First-principles data

* L12 FePd3 (#221): LDA (VWN) magnetization M 1.05 μB/atom; vs experimental value: saturation moment per atom 1.06 μB (Cu3Au type, 300 K)
* Mn6AgZnN2 (P4/mmm), +3% uniaxial strain along [110], other dimensions held: LDA magnetization M 0.92 μB/atom
* Co2Fe (#160): vdW-DF2 magnetization M 1.87 μB/atom
* Mn2CaBaO6 (#123): PW91 (remark: not the ground state) magnetization M 0.60 μB/atom
* W2VTaS8 (#25), constrained to the TaNbW2S8 lattice: r2SCAN magnetization M 0.15 μB/atom
* Sr2RuSnO6 (P4/mmm): r2SCAN magnetization M 0.20 μB/atom
* B2 HfCo (Pm-3m): r2SCAN (remark: not the ground state; doubtful) magnetization M 0.49 μB/atom
* IrRuLi4O6 (#5): PBE magnetization M 0.25 μB/atom
* PbMnSe2 (I41/amd): r²SCAN+rVV10 magnetization M 0.00 μB/atom
* Na2Mn2Ga2O7 (P-3m1): PBE+U magnetization M 0.61 μB/atom
* GaNi2Mg3 (#227): PBE magnetization M 0.00 μB/atom
* ilmenite TiFeO3 (R-3): optB88-vdW magnetization M 0.80 μB/atom
* Cd2MnSiO6 (Fm-3m): r2SCAN (remark: not the ground state) magnetization M 0.30 μB/atom
* FePd (R-3m): LDA magnetization M 1.60 μB/atom; vs experimental value: Fe0.5Pd0.5 (alloy, Fm-3m): saturation moment per atom 1.586 μB
* Ni (Fm-3m), spins alternating (111) planes: PBEsol magnetization M 0.00 μB/atom; vs experimental value: Ni (Fm-3m): saturation moment per atom 0.6 μB (bulk)
* Tl3EuSi7 (#167): PBE+U magnetization M 0.71 μB/atom